Simulation summary

Crystal & Symmetry & System & Theory & Remark & Result & experiment \\
\hline
Ti3Co2NiSi3 (titanium cobalt nickel silicide) & Amm2 & biaxially strained by +2.25% in the (001) plane & optB88-vdW & - & mean density of states in a window of roughly ±0.2 eV centred on E_F 0.795 states/eV per atom & - \\
TiVO4 (titanium vanadium oxide) & Cmmm & biaxially strained by +0.5% in the (010) plane & PBEsol+U & - & calculated band gap E_g 1.09 eV & - \\
CdF2 (cadmium fluoride) & - & nanosheet, uniaxially strained by +3.2% along a shortest lattice vector, transverse dimensions unchanged & DFT-PBEsol & doubtful & reciprocal of the direction-averaged inverse hole effective mass 2.828 m_e & - \\
intermetallic Nb2RuAg & P4/mmm & using the Nb2RuCu cell parameters & DFT-PBEsol & - & mean density of states in a window of roughly ±0.2 eV centred on E_F 0.831 states/eV per atom; average electron speed at the Fermi level 3.199 10⁵ m/s & - \\
Ga2NP & P-4m2 & -1.2% [100] uniaxial strain & DFT-PBE & - & average volume per atom 15.9 Å³ per atom & - \\
SnGe5N8 & R-3m & - & MACE-MPA-0 (machine-learned potential) & - & E_f 0.07 eV per atom & - \\
Sr2AlTaO6 (strontium aluminum tantalate) & P4/mmm & biaxially strained by +1.5% in the (110) plane, cell otherwise fixed & DFT-r2SCAN & - & mean nearest-neighbour (NN) spacing 2.107 Å; distance from tantalum to the closest atom in its first coordination shell 1.978 Å; maximum distance from Ta to its first-shell neighbors 1.981 Å & - \\
HfFe2 & Fd-3m & no spin & DFT-r2SCAN & - & calculated band gap E_g 0.00 eV & - \\
SnSi3O8 & Cmmm & -1.6% [001] uniaxial strain & AM05 & - & calculated band gap E_g 3.67 eV & - \\
Al4PAs3 & Pmm2 & biaxially strained by +2% in the (001) plane & PBEsol+D3(BJ) & - & reciprocal of the direction-averaged inverse hole effective mass 0.257 m_e; E_strain 5.827 meV/atom; average in-plane stress (tensile positive) 2.121 GPa & - \\
intermetallic AlCo & Pm-3m & using the SiCo cell parameters & DFT-PBEsol & - & bulk modulus B 265 GPa & unstrained AlCo (CsCl type, Pm-3m): bulk modulus = 162 GPa \\
sulvanite copper niobium sulfide & - & -1% [001] uniaxial strain & MACE-MPA-0 (machine-learned potential) & - & min. optical phonon freq. at Γ (imag. as negative) 76.90 cm-1 & - \\
BaTiO3 (BTO) & Amm2 & biaxially strained by -1.5% in the (010) plane & DFT-PBEsol & - & maximum distance from Ba to its first-shell neighbors 2.868 Å; strain perpendicular to the (010) plane 0.711 % & - \\
H2ZnSO5 & P-1 & - & PBEsol+D3(BJ) & doubtful: the differences between the cells may be largely numerical noise or rounding & reciprocal of the direction-averaged inverse hole effective mass 2.056 m_e & - \\
Pb5S2Se3 & R-3m & +1% uniaxial strain along [11-20] & DFT-PBE & doubtful & electron band mass 0.14 m_e & - \\
10H-zinc sulphide & - & biaxially strained by +3% in the (10-10) plane, cell otherwise fixed & PBE+D3 & - & calculated band gap E_g 1.65 eV & unstrained ZnS (F-43m): band gap = 3.72 eV (single crystal, 300 K) \\
GeSiO4 & P21 & biaxially strained by +1.5% in the (001) plane & GLLB-SC & doubtful & reciprocal of the direction-averaged inverse hole effective mass 2.666 m_e & - \\
intermetallic NiMn & Amm2 & under 5 GPa pressure & rev-vdW-DF2 & - & mean density of states in a window of roughly ±0.4 eV centred on E_F 1.302 states/eV per atom; maximum atom-resolved spin moment 1.932 μ_B & - \\
cohenite (iron carbide) & - & +1% [001] uniaxial strain & DFT-PBE & - & average volume per atom 9.6 Å³ per atom & unstrained Fe3C (Pnma): volume = 9.68 Å³/atom (200 K, diffraction) \\
WMoS4 (tungsten molybdenum sulfide) & - & nanosheet, using the WMoSe4 cell parameters & DFT-PBE & - & calculated band gap E_g 0.83 eV & - \\
Li2HCl & R-3m & +3% [1-100] uniaxial strain & DFT-PBEsol & - & calculated band gap E_g 3.57 eV & - \\
LiHV2O6 & R3 & - & DFT-PBEsol & doubtful & reciprocal of the direction-averaged inverse hole effective mass 2.993 m_e & - \\
wurtzite beryllium selenide & P63mc & - & SCAN & - & calculated band gap E_g 3.69 eV & BeSe (adamantine, F-43m): band gap = 4.3 eV (300 K) \\
Sc3InN4 (scandium indium nitride) & Cmmm & biaxially strained by +2.4% in the (001) plane, cell otherwise fixed & DFT-PBEsol & - & electron band mass 0.28 m_e & - \\